Computed values

BeZn5SSe5 (Pm) was studied in PBEsol, where its mean atomic volume equals 20.9 Å^3/atom.

Within r2SCAN, orthorhombic PtPdAgZn (Pmmm, orthorhombic) is found to have a lowest optical phonon frequency at Γ (imaginary shown as negative) of 95.07 cm⁻¹.

CrFeCoGe (F-43m) was studied in r2SCAN (remark: doubtful: the cells may be in different spin or electronic states, so their differences needn't come from the stated change), where its mean atomic volume equals 12.2 Å^3/atom.

cubic TiRhCuGa (F-43m, cubic) ((111) biaxial strain, ε = +2.4%) was studied in r2SCAN (remark: without LO-TO splitting), where its maximum zone-center phonon frequency (no LO-TO splitting) equals 239 cm⁻¹.

Within PBEsol, tetragonal Zr2NiAu (P4mm, tetragonal) is found to have a ρ(300 K) of 18.7 μΩ cm.

Within HISS+SOC, orthorhombic MgCdZnSe3 (Imm2, orthorhombic) is found to have a computed direct gap Eg,dir of 2.601 eV.

famatinite Cu3SbS4 (I-42m, tetragonal) (+2% uniaxial strain parallel to [100]) was studied in r2SCAN, where its computed bandgap equals 0.00 eV. Experiment gives Cu3SbS4 (I-42m) an optical gap of 0.9 eV (roughly, at room temperature, by diffuse reflectance, on a polycrystal).

Within PBEsol, tetragonal gadolinium niobate (GdNbO4) (I41/amd, tetragonal) (remark: without LO-TO splitting) is found to have a maximum zone-center phonon frequency (no LO-TO splitting) of 886 cm⁻¹.